We ran r²SCAN on NdNiGe2 (neodymium nickel germanide) (Cmcm) (remark: 4f levels left out) and found that its calculated E_gap is 0.00 eV.
We ran r²SCAN on germanium selenide (R-3m) and found that its calculated E_gap is 0.36 eV. When GeSe (Pnma) is measured, the band gap is 1.0 eV (single crystal, optical absorption).